Calculated properties

Compound	Space group	Case	Theory	Remark	Result	expt.
TaBiPb$_2$O$_6$	P4/mmm	-	DFT-PBE	-	density 9.542 g/cm³; mean distance to the nearest neighbour 2.243 Å; lattice constant a 4.271 Å; lattice constant c 8.591 Å; mean distance from the Pb site to its 12 nearest neighbours 3.031 Å	-
Ba2TiSnO6	Fm-3m	-	DFT-r2SCAN	-	calculated smallest direct gap 3.459 eV	-
GaInN$_2$	P3m1	-	GFN1-xTB (tight binding)	-	volume 15.0 Å³/atom	-
cubic barium ruthenate	-	shear strain of +0.75% between the [110] and [001] directions	DFT-PBE	-	density of states within about 0.2 eV of the Fermi level 0.443 states/eV per atom; spin polarisation near the Fermi level -5.69 %; largest spin moment on one atom 1.463 μB	-
AgMo	Cmmm	-	DFT (LDA)	doubtful	mean Fermi velocity 5.055 10⁵ m/s	-
MoWN$_2$	P$\bar{6}$m2	-	DFT-PBE	-	volume 10.1 Å³/atom	-
Cd$_3$Pd$_3$P$_2$	Pm	-	DFT-PBEsol	-	formation energy -0.25 eV/atom	-
SnSiO4	F-43m	on the lattice of TiSiO4	DFT-PBEsol	without LO-TO splitting	highest zone-center phonon frequency 1220 cm-1	-
Sn$_3$SeTe$_2$	I4/mmm	in the Pb$_3$SeTe$_2$ lattice	DFT-PBEsol	-	calculated band gap 0.00 eV	-
defect chalcopyrite mercury gallium selenide	I$\bar{4}$	-	PBE+D3(BJ)	-	hole mass (harmonic mean over directions) 0.234 m_e	-
Al$_2$YLaO$_6$	P3m1	-	DFT-PBEsol	-	calculated smallest direct gap 2.840 eV	-
Sc2HgS2Te2	R3m	-	MACE-MPA-0 (machine-learned potential)	doubtful: it includes the strain energy of another functional's geometry	formation energy -0.85 eV/atom	-
MnRbCsH$_6$	F$\bar{4}$3m	-	DFT-HSE06	-	net magnetic moment 0.33 μB/atom	-
SnPtS4	-	sheet	DFT-PBE	-	electron affinity 4.97 eV	-
LaYSc2O6	Fm-3m	-	DFT-PBE	-	calculated smallest direct gap 2.486 eV	-
HgCdSTe	P3m1	-	SevenNet-0+D3(BJ) (machine-learned potential)	-	bulk modulus 43 GPa	-
CdSrF$_4$	R$\bar{3}$m	-	PBE0@PBE	-	calculated smallest direct gap 7.494 eV	-
alpha-gallium	-	-2.4% axial strain along [010] at fixed cross-section	MACE-MPA-0 (machine-learned potential)	-	lowest optical phonon at the zone centre (negative if imaginary) 65.46 cm⁻¹	-
Pb2Ge2SSe7	Cm	-	rev-vdW-DF2	-	mean distance from the Pb site to its 6 nearest neighbours 3.167 Å	-
Ag	Fm-3m	-	DFT-r2SCAN	-	volume 17.4 Å³/atom	volume = 17.06 Å³/atom (diffraction)
GeSi$_3$O$_8$	Immm	(010)-plane biaxial strain: -1.5%	rigid-ion Morse (force field)	without LO-TO splitting	highest zone-center phonon frequency 1065 cm-1	-
PbSi$_4$C$_5$	R3m	-	DFT-r2SCAN	-	hole mass (harmonic mean over directions) 0.595 m_e	-
NbZrO$_4$	P4/mmm	uniaxially strained by +0.8% along [001]	DFT-PBEsol	-	density of states within about 0.2 eV of the Fermi level 0.746 states/eV per atom	-
CdMg$_3$	Pm$\bar{3}$m	uniaxially strained by +0.8% along [001]	DFT-PBEsol	-	density 3.594 g/cm³; mean distance to the nearest neighbour 3.106 Å; shortest distance from Mg to its first shell of neighbours 3.106 Å; longest distance from Mg to its first shell of neighbours 3.122 Å; mean transverse strain -0.252 %	-